Computed values

Task: estimate the r2SCAN result for LiNbTe₂ in P6₃/mmc.
Answer: cell volume per atom 22.9 Å^3/atom

Task: estimate the vdW-DF2 result for Li₃RhH₆ in C2/m.
Answer: calculated band gap 3.39 eV

Task: estimate the PET-OMat-S (machine-learned potential) result for Sr₂CoPd₃Al₄ in P4̄m2 (remark: without LO-TO splitting).
Answer: maximum zone-center phonon frequency (no LO-TO splitting) 331 cm⁻¹

Task: estimate the PBEsol result for CaTiN₂ in I4₁/amd.
Answer: cell volume per atom 11.4 Å^3/atom
In the lab, CaTiN2 (Pmmn) shows a volume of 13.41 Å³/atom (293 K, diffraction).

Q: What does mBJ give for AgGa₂PSe₂ in I4̄m2 (ε_biax = +1% in the (001) plane, all other strains zero)?
A: The calculated minimum direct band gap is 1.327 eV.

Task: estimate the PBEsol+U result for UPTe in P4/nmm.
Answer: magnetic moment 0.70 μB/atom
In the lab, UPTe (I4/mmm) shows a saturation moment per atom of 0.4567 μB (5 K, spontaneous moment from easy-axis magnetisation).

Task: estimate the HSE12 result for CsK₂Au₃Sb₂ in R3̄m.
Answer: calculated band gap 1.70 eV

Q: What does SevenNet-0 (machine-learned potential) give for NaCuC₂ in P4/mmm?
A: The minimum optical phonon frequency ω_min at the Γ point (imaginary modes negative) is 80.83 cm⁻¹.

Task: estimate the r2SCAN result for NbO in P4/nmm.
Answer: cell volume per atom 11.6 Å^3/atom
Experimentally, NbO (Pm-3m) has a volume of 12.44 Å³/atom (diffraction).

Task: estimate the optB88-vdW result for Ga₂PAs in R3̄m.
Answer: calculated minimum direct band gap 0.485 eV
Experimentally, GaP0.5As0.5 (alloy, F-43m) has a smallest direct gap of 2.04 eV (polycrystal, 1e+17 carriers per cm³, 300 K, electroreflectance).

Q: What does AM05 give for RuZr2N in Immm?
A: The near-Fermi-level density of states (DOS, window half-width ≈ 0.2 eV) is 0.968 states/eV per atom and the mean Fermi speed is 2.513 10⁵ m/s.

Q: What does AM05 give for Ca₄Pd₃PtZn₂ in C2 (remark: doubtful: it includes the strain energy of another functional's geometry)?
A: The heat of formation is -0.66 eV/atom.

Q: What does HSE06+D3(BJ) give for C26H17F2NO4 in P-1?
A: The calculated band gap is 3.75 eV.

Q: What does PBEsol give for Zr₂WTi₂C₅ in R3̄m (under an applied pressure of 16 GPa)?
A: The calculated band gap is 0.00 eV.

Task: estimate the LDA result for PdO₂F₂ in P1̄ (under an applied pressure of 1 GPa).
Answer: cell volume per atom 11.1 Å^3/atom

Task: estimate the r2SCAN result for Ba2Fe2Rh2As3P in C2 (at 4.5 GPa).
Answer: calculated band gap 0.00 eV

Task: estimate the GW (G₀W₀@PBEsol) result for Ag₆Si₂O₇ in P2/c (uniaxially strained by +1.5% along [010]).
Answer: absorption edge at α = 10 μm⁻¹ 2.605 eV, reflectivity at 589 nm 17.72 %, index of refraction n for 589 nm light 2.445, imaginary part of the refractive index at 589 nm 0.134, index of refraction n for 193 nm light 2.023 and imaginary part of the refractive index at 193 nm 0.841

Task: estimate the SCAN+rVV10 result for LiHfIrSi in F4̄3m.
Answer: cell volume per atom 14.1 Å^3/atom

Task: estimate the PET-OMAD-S (machine-learned potential) result for Sc₅In₄Sn in P4/mmm (remark: without LO-TO splitting).
Answer: maximum zone-center phonon frequency (no LO-TO splitting) 209 cm⁻¹

Q: What does rMS-RPBEl give for YMn2SnSi in I4mm (remark: not the ground state)?
A: The near-Fermi-level density of states (DOS, window half-width ≈ 0.2 eV) is 0.532 states/eV per atom, the spin polarization around the Fermi energy is -40.59 % and the largest local magnetic moment (spin contribution) is 2.366 Bohr magnetons.

Q: What does PBEsol give for UOsGa₅ in P4/mmm (ε_biax = +3% in the (100) plane, all other strains zero)?
A: The near-Fermi-level density of states (DOS, window half-width ≈ 0.4 eV) is 0.859 states/eV per atom, the largest local magnetic moment (spin contribution) is 1.812 Bohr magnetons, the energy relative to the unstrained structure is 27.41 meV per atom and the mean in-plane stress (negative in compression) is 7.622 GPa.

Task: estimate the MACE-MPA-0 (machine-learned potential) result for CdZn2STe2 in C222.
Answer: compression modulus 53 GPa

Q: What does HSE06+D3 give for γ-InSe in R3m (+2% uniaxial strain along [1-100])?
A: The calculated band gap is 1.06 eV.
Experimentally, unstrained InSe (γ, R3m) has a band gap of 1.25 eV (single crystal, 298 K, PL peak energy, exfoliated multilayer flake about 20 nm thick, photoluminescence).

Task: estimate the rVV10 result for C4H4O2 in P-1 (at 4 GPa).
Answer: cell volume per atom 8.2 Å^3/atom
As measured, C4H4O2 (P-1) at ambient pressure has a volume of 10.77 Å³/atom (226 K, diffraction).